{"compound": "4H-Ge", "space_group": "P63/mmc", "system": "-2.4% biaxial strain in the (0001) plane", "method": "Tersoff (force field)", "average volume per atom [Å3/atom]": 21.8, "observed": "unstrained Ge (Fd-3m): volume = 22.63 Å³/atom (diffraction)"}
{"compound": "Sc-Cu compound ScCu2", "space_group": "I4/mmm", "method": "PBEsol", "average volume per atom [Å3/atom]": 14.6}
{"compound": "cadmium telluride CdTe", "system": "+1.2% isotropic strain within the (001) plane", "method": "PBE+D3(BJ)", "average volume per atom [Å3/atom]": 35.1, "observed": "unstrained CdTe (F-43m): volume = 34.01 Å³/atom (diffraction)"}
{"compound": "BiSmCuO4", "space_group": "I4mm", "system": "+1.6% uniaxial strain along [100]", "method": "PET-OMat-S (machine-learned potential)", "average volume per atom [Å3/atom]": 14.0}
{"compound": "ordered InTe0.5Se0.5", "space_group": "R3m", "method": "PBE+D3(BJ)", "average volume per atom [Å3/atom]": 31.8}
{"compound": "rhombohedral KIO3", "space_group": "R3m", "system": "started as R3", "method": "PBE", "average volume per atom [Å3/atom]": 18.8, "observed": "KIO3 (P1): volume = 17.78 Å³/atom (diffraction)"}
{"compound": "ordered Ge0.75Si0.25", "space_group": "P-4m2", "method": "PBEsol", "average volume per atom [Å3/atom]": 22.2}
{"compound": "barium hafnium zirconium oxide Ba2HfZrO6", "space_group": "P4/mmm", "method": "PBE", "average volume per atom [Å3/atom]": 15.0}